- V-Al compound V3Al (Pm-3n, no. 223), Re_Al defect, substituted fraction x = 1/8: r2SCAN unit cell dimension a 4.779 angstrom, average of the 12 shortest interatomic distances from the doping site 2.664 angstrom, change in average atomic volume -0.229 %
- yttrium silicide Y3Si4 (Cmcm, no. 63), Ga_Si defect (next to 3 Si and 6 Y), 12.5% Ga substitution: HSE06 density of states within about 0.4 eV of the Fermi energy 0.355 states/eV per atom
- ZrHfS2Se2 (P21/m, no. 11), atomically thin sheet, 2L: LDA calculated lowest direct band-gap energy E_dir 0.578 eV
- Hg4MgSe2S2Te (C2, no. 5): PBEsol calculated band gap 0.00 eV
- chromium palladium antimonide Cr2Pd9Sb (P4/mmm, no. 123): r2SCAN unit cell dimension a 3.947 angstrom, unit-cell parameter c 11.73 angstrom
- Ni-Sn compound Ni3Sn4 (R-3m, no. 166): r2SCAN average volume per atom 18.2 Å³ per atom; vs experiment: Ni3Sn4 (C2/m): volume = 17.86 Å³/atom (diffraction)
- Rb2Be8As5P (P2/m): optB88-vdW (remark: doubtful: it includes the strain energy of another functional's geometry) mixing enthalpy with respect to R-3m RbBe4P3 and R-3m RbBe4As3 6.333 meV/atom
- SnSi8C (Cm), (010) surface, 3.7 Å film: r2SCAN surface energy γ 1.01 J/m²
- calcium palladium antimonide Ca2Pd3Sb2 (C2/m, no. 12), (100) slab, 9.9 Å thick: r2SCAN average nearest-neighbor distance 2.810 angstrom, slab thickness d between the centres of the outermost atoms 8.206 angstrom, minimum interatomic distance 2.683 angstrom
- Y-Ir compound Y5Ir2 (C2/c, no. 15), (001) slab, 3.5 Å thick: LDA (remark: doubtful: it includes the strain energy of another functional's geometry) surface energy γ 1.48 J/m²
- Pt-Cu compound Pt7Cu (Fm-3m, no. 225), Co_Cu defect, substituted fraction x = 1/4: r2SCAN (remark: doubtful: it includes the strain energy of another functional's geometry) substitution energy E_sub -0.08 eV
- Ti-V-Rh compound Ti3VRh4 (I4/mmm, no. 139): PBEsol total magnetic moment per atom 0.21 μB per atom